r²SCAN run on LiAg2TaSe4 (P-42m) finished: calculated band gap = 1.69 eV
HSE06 run on PbPt3Sb2 (Cmcm) finished: calculated band gap = 0.00 eV
GLLB-SC run on α-quartz germanium dioxide (P3_121) finished: calculated band gap = 6.53 eV [lab value: band gap = 6.6 eV (hexagonal, quartz type)]
mBJ run on Ga2TaSbO8 (Cmmm), at 12 GPa finished: calculated band gap = 3.72 eV
PBEsol run on Pt5CuP (P4/mmm), -0.75% biaxial strain in the (001) plane finished: calculated band gap = 0.00 eV
EV93 run on Mg7S2Se2Te3 (R3m), biaxial ε_∥ = -0.75%, (11-20) plane finished: calculated band gap = 2.23 eV
HSE03 run on InPd3 (Pm-3m), uniaxial [111] strain of +1.6% finished: calculated band gap = 0.00 eV
DD-RSH-CAM run on potassium hexaiodotellurate (I4/m) finished: calculated band gap = 2.72 eV [lab value: K2TeI6 (P21/c): optical gap = 1.38 eV (optical)]